Na4MgCr3O12 (Cc) by r2SCAN → volume 13.0 Å³ per atom
LiGaAl (Cmmm) by r²SCAN, from the optical spectrum → free-carrier plasma frequency ωp 7.61 eV
beta-NiGa by PBEsol → volume 11.9 Å³ per atom; vs measured: volume 12.09 Å³/atom (diffraction)
HfSe2 (P-3m1), temperature: 300 by Boltzmann equation in PET-MAD (on a structure that the potential relaxed and DFT didn't) → phonon mean-free-path at a normalised accumulated thermal conductivity of 0.5 at 300 K (Peierls–Boltzmann equation, ML interatomic potential) 57.6 nm
In2(C2O4)(SeO3)2·4H2O (P-1) by r²SCAN+rVV10 → volume 10.5 Å³ per atom
PtS2 (P-3m1) by a calculation of effective masses (r²SCAN on HSE06+D3's structure, without spin-orbit coupling) → direction-averaged hole mass 0.59 m₀, electron density-of-states effective mass 1.41 m₀, m*e along the lightest axis 0.31 m₀, heaviest principal electron mass 0.34 m₀, energy separation to the next conduction band at the CBM 0.79 eV, hole density-of-states effective mass 0.61 m₀
RbAsSe2 (Pbcm) by r²SCAN+rVV10 → calculated direct band gap 1.75 eV
Ca3Bi2Ge3O12 (Ia-3d) by r2SCAN → net spin moment 0.00 μB per atom